| formula | space group | case | observed | theory | result |
|---|---|---|---|---|---|
| Bi2Se3 | P31c | +2% biaxial strain in the (10-10) plane | unstrained Bi2Se3 (tetradymite, R-3m): band gap 0.27 eV (298 K) | HSE06 | theoretical lowest direct band-gap energy E_dir 1.480 eV |
| triclinic C24H15F6O8NS8 | P-1 | - | - | LDA | theoretical lowest direct band-gap energy E_dir 0.379 eV |
| monoclinic Li2HgSnS2Te2 | C2 | +1.8% shear strain between [010] and [001] | - | HSE06 | theoretical lowest direct band-gap energy E_dir 1.889 eV; energy relative to the unstrained structure 0.584 meV per atom; shear stress τ 0.373 GPa |
| rhombohedral ordered Mg0.25Hg0.75S0.5Se0.5 | R3m | +2% biaxial strain in the (0001) plane | - | PBE0-1/3 | theoretical lowest direct band-gap energy E_dir 1.615 eV |
| Lu2TaNbO8 | P2 | - | - | HSE06@PBE | theoretical lowest direct band-gap energy E_dir 5.782 eV |
| orthorhombic C8H4Cr2O8P2 | Cmce | - | - | LDA+U | theoretical lowest direct band-gap energy E_dir 2.206 eV |
| trigonal BeCdHgSe3 | P3m1 | -1% biaxial strain in the (0001) plane | - | PBEsol | theoretical lowest direct band-gap energy E_dir 0.225 eV |
| tetragonal Sn2HfPbO6 | P4mm | - | - | RS-DDH | theoretical lowest direct band-gap energy E_dir 3.497 eV |
| tetragonal zinc bromide | I-42d | - | - | r2SCAN | theoretical lowest direct band-gap energy E_dir 3.900 eV |
| MgZnSe2 | R3m | +2.4% biaxial strain in the (10-10) plane | - | LDA | theoretical lowest direct band-gap energy E_dir 1.334 eV |
| triclinic ordered Mg1.5Zn0.5InPN4 | P1 | - | - | HSE06 | theoretical lowest direct band-gap energy E_dir 3.170 eV |
| Ba2MgN6Ge6O6 | R-3 | - | - | HSE06 | theoretical lowest direct band-gap energy E_dir 3.987 eV |
| half-Heusler TiPtGe | - | -0.75% uniaxial strain along [110] | - | DD-RSH-CAM | theoretical lowest direct band-gap energy E_dir 2.416 eV |
| rhombohedral GeCl3 | R-3 | - | - | BEEF-vdW | theoretical lowest direct band-gap energy E_dir 3.594 eV |
| PbBiPO6 | P312 | on the lattice of BaBiPO6 | - | CAM-B3LYP | theoretical lowest direct band-gap energy E_dir 5.827 eV |
| monoclinic SbSe2 | C2/m | -1% biaxial strain in the (001) plane | - | DD-RSH-CAM | theoretical lowest direct band-gap energy E_dir 1.280 eV |
| monoclinic AgGaSe2O8 | C2/m | - | - | PBEsol | theoretical lowest direct band-gap energy E_dir 0.950 eV |
| monoclinic ordered Ga0.5Al0.375In0.125As0.75Sb0.25 | Cm | - | - | r2SCAN | theoretical lowest direct band-gap energy E_dir 0.596 eV |
| rhombohedral ordered Si0.2Ge0.8 | R-3m | at 3 GPa | Si0.2Ge0.8 (hexagonal (lonsdaleite, 2H) random alloy, P63/mmc): band gap 0.57 eV (nanostructure, 4 K, photoluminescence) | HSE06 | theoretical lowest direct band-gap energy E_dir 1.167 eV |
| monoclinic Ga2AlN3 | Cm | Cm order with 44% unlike pairs | Ga2AlN3 (alloy, P63mc): band gap 4.09 eV (film, photoluminescence peak) | HSE06@PBE | theoretical lowest direct band-gap energy E_dir 3.877 eV |
| Fr2NiH4 | I4/mmm | at 3 GPa | - | DD-RSH-CAM | theoretical lowest direct band-gap energy E_dir 4.567 eV; median of the energy distribution of optical transitions 11.90 eV |
| tetragonal MgAu2SiSe4 | I-42m | - | - | HSE06 | theoretical lowest direct band-gap energy E_dir 0.860 eV; directionally averaged hole effective mass (harmonic mean) 0.264 m_0 |
| Cs2AgCuBr6 | I4/mmm | +2% biaxial strain in the (001) plane | - | MN12-SX | theoretical lowest direct band-gap energy E_dir 0.619 eV |
| trigonal ScGe2SbTe5 | P3m1 | at 1 GPa | - | TASK | theoretical lowest direct band-gap energy E_dir 0.308 eV |